When unstrained Co2C (Pnnm) is measured, the volume is 9.38 Å³/atom (diffraction). We ran hybrid DFT (HSE06) on orthorhombic Co2C in Pnnm, no. 58 (-2.4% uniaxial deformation along [100]) and found that its V/N is 9 Å3/atom.